At the BLYP level, rock-salt NaCl (Fm-3m) shows a volume of 24.2 Å³ per atom. In experiments on NaCl (Fm-3m), the volume is 21.99 Å³/atom (293 K, diffraction).
According to PET-OMAD-S (machine-learned potential), Cd2SSe (P3m1) has a volume of 26.4 Å³ per atom.
According to PET-OMat-S (machine-learned potential), RuTaN (No. 129) has a volume of 12.2 Å³ per atom.
At the PET-OMAD-S (machine-learned potential) level, Al2PSb (R3m) shows a volume of 24.5 Å³ per atom.
At the PET-MAD-S 1.6 (machine-learned potential) level, AlB2N3 (No. 119) shows a volume of 7.3 Å³ per atom.
According to PET-OMat-S (machine-learned potential), InB2P2As (No. 156) has a volume of 16.5 Å³ per atom.
According to rSCAN, BeLiAs (No. 129) has a volume of 14.5 Å³ per atom. In the lab, BeLiAs (P4/nmm) shows a volume of 14.57 Å³/atom (diffraction).
According to LDA, KCdP (P4/nmm) has a volume of 23.8 Å³ per atom.
According to GGA-PBE, gamma-MoC (P-6m2) (-0.75% uniaxial strain along [11-20]) has a volume of 10.3 Å³ per atom.
According to MACE-MPA-0 (machine-learned potential), lead titanium oxide (No. 99) (under 12 GPa pressure) has a volume of 11.9 Å³ per atom. Measurements on PbTiO3 (P4mm) at ambient pressure find a volume of 12.66 Å³/atom (90 K, diffraction).
At the PET-OMAD-S+D3(BJ) (machine-learned potential) level, zinc-blende gallium(III) phosphide ((001) in-plane biaxial strain of -1%) shows a volume of 19.3 Å³ per atom. When unstrained GaP (F-43m) is measured, the volume is 20.24 Å³/atom (diffraction).
According to GGA-PBEsol, O3-ScNaO2 has a volume of 11.6 Å³ per atom. Measurements on it find a volume of 11.77 Å³/atom (diffraction).
According to GGA-PBEsol, KTaSe3 (Pm-3m) has a volume of 25.7 Å³ per atom.
At the LDA level, VHf2N3 (No. 164) (remark: doubtful) shows a volume of 10.1 Å³ per atom.
According to MS2, CuAu-ordered GaAs0.5P0.5 has a volume of 21.8 Å³ per atom.
According to PET-MAD-S 1.6+D3(BJ) (machine-learned potential), wurtzite indium(III) nitride (No. 186) ((0001) in-plane biaxial strain of +1.5%) has a volume of 15.7 Å³ per atom. Experimentally, unstrained InN (P63mc) has a volume of 15.39 Å³/atom (diffraction).
According to GGA-PBE, ordered Ta0.5Nb0.5Al3 (No. 65) has a volume of 16.0 Å³ per atom.
According to LDA, wurtzite mercuric sulfide (No. 186) has a volume of 24.6 Å³ per atom. Experiment gives HgS (F-43m) a volume of 25.05 Å³/atom (diffraction).
At the GGA-PBE level, Y2C (R-3m) (+4.5% biaxial strain in the (0001) plane) shows a volume of 24.7 Å³ per atom. Experiment gives unstrained Y2C (R-3m) a volume of 22.71 Å³/atom (diffraction).
At the GGA-PBEsol level, L11 AgPt (No. 166) shows a volume of 15.6 Å³ per atom.
At the PET-OMat-S (machine-learned potential) level, metallic lead (No. 225) shows a volume of 32.5 Å³ per atom. Experimentally, it has a volume of 30.32 Å³/atom (diffraction).
According to GGA-PBEsol, MgPb3S4 (Pm-3m) has a volume of 24.1 Å³ per atom.
At the WC level, In2Au (No. 225) (under 8 GPa pressure) shows a volume of 21.8 Å³ per atom. As measured, In2Au (Fm-3m) at ambient pressure has a volume of 22.91 Å³/atom (diffraction).
According to LDA, matlockite (PbFCl) has a volume of 18.9 Å³ per atom. In experiments on it, the volume is 20.40 Å³/atom (diffraction).
According to PET-OMAD-S (machine-learned potential), zinc-blende aluminium arsenide (No. 216) has a volume of 22.9 Å³ per atom. Experimentally, it has a volume of 22.67 Å³/atom (diffraction).
At the GGA-PBE level, Bi2O2S (P-3m1) shows a volume of 19.4 Å³ per atom.
At the r²SCAN level, titanium(IV) sulfide (No. 60) shows a volume of 19.2 Å³ per atom. In experiments on TiS2 (C2/m), the volume is 39.12 Å³/atom (diffraction).
According to r²SCAN, Mg2BaSb2 (No. 164) has a volume of 32.6 Å³ per atom. Experimentally, it has a volume of 31.92 Å³/atom (diffraction).
According to GGA-PBE, In3N2As (No. 156) has a volume of 20.3 Å³ per atom.
At the r²SCAN level, RhPt (No. 166) shows a volume of 14.6 Å³ per atom.
At the GGA-PBE level, L12 Ti3Al (Pm-3m) shows a volume of 16.6 Å³ per atom. In experiments on Ti3Al (P63/mmc), the volume is 16.72 Å³/atom (300 K, diffraction).
According to GGA-PBEsol, Ba2AsCl (No. 166) has a volume of 35.1 Å³ per atom.